DFT results

Mg16In7SbP8N32 [#8] by r²SCANh => theoretical energy band gap 1.88 eV
RbGdO2 [#166] by HSE => theoretical energy band gap 4.98 eV
LiTl7S8O24F8 [Cm] by HSE => theoretical energy band gap 6.06 eV
TiSn2O4 [#135] by HSE => theoretical energy band gap 1.98 eV; vs experiment: optical gap 1.5 eV (roughly, the onset of the photovoltage, at an unstated temperature, by surface photovoltage spectroscopy, on a powder)
FeRhSb4 [#2] by r²SCAN => theoretical energy band gap 0.00 eV
CuGa11Se30 [P1] by r²SCAN+rVV10 => theoretical energy band gap 0.27 eV
Cd4Se3S [#31] by HSE06+D3 => theoretical energy band gap 1.78 eV
Pb4ZnTiNb2O12 [#6] by HSE => theoretical energy band gap 2.81 eV